Calculated properties

MgZn2O3 (space group I4/mmm, no. 139) by DFT-PBEsol → CBM effective mass 0.23 m_0
GaAlN2 (space group Pmc21, no. 26) by DFT-PBE → CBM effective mass 0.25 m_0
ScAlN2 (space group P-4m2, no. 115), using the GaAlN2 cell parameters by DFT (LDA) → CBM effective mass 0.56 m_0
rock-salt SrS (space group Fm-3m), +1% uniaxial strain along [001], other dimensions held by DFT-PBEsol (remark: doubtful) → CBM effective mass 0.40 m_0
InAlP2 (space group P-4m2, no. 115), using the GaAlP2 cell parameters by DFT (LDA) → CBM effective mass 0.32 m_0
CaMgS2 (space group P4/mmm, no. 123) by DFT-r2SCAN → CBM effective mass 0.35 m_0
wurtzite ZnS (space group P63mc), -3% biaxial strain in the (11-20) plane by DFT (LDA) → CBM effective mass 0.17 m_0 [experiment: unstrained ZnS (P63mc): electron mass = 0.28 m_e (experimental value quoted from Madelung's 1992 compilation)]
AlAs, biaxially strained by +2% in the (111) plane by MS2 → CBM effective mass 0.33 m_0 [experiment: unstrained AlAs (zincblende, F-43m): electron mass = 0.35 m_e (X minimum)]
zinc-blende CdTe (space group F-43m), +3% uniaxial strain along [001], other dimensions held by DFT-PBE → CBM effective mass 0.05 m_0 [experiment: unstrained CdTe (F-43m): electron mass = 0.096 m_e]
GeSiC2 (space group P-4m2), -1% uniaxial strain along [001] by vdW-DF-cx → CBM effective mass 0.30 m_0
InBPSb (space group R3m), -1.5% biaxial strain in the (0001) plane by r²SCAN+rVV10 → CBM effective mass 0.30 m_0
AlN, +3% axial strain in the [11-20] direction by DFT (LDA) → CBM effective mass 0.30 m_0
CdInGaTe4 (space group I-4, no. 82) by DFT-PBEsol → CBM effective mass 0.09 m_0
wurtzite BP, biaxially strained by +0.8% in the (11-20) plane by DFT-PBE → CBM effective mass 0.35 m_0 [experiment: unstrained BP (zincblende, F-43m): electron mass = 0.67 m_e (300 K)]
2H-SnS2 (space group P-3m1, no. 164) by DFT (LDA) → CBM effective mass 0.32 m_0
cubic CdF2, under 3 GPa by DFT-PBEsol → CBM effective mass 0.37 m_0 [experiment: CdF2 (Fm-3m) at ambient pressure: electron mass = 0.4 m_e]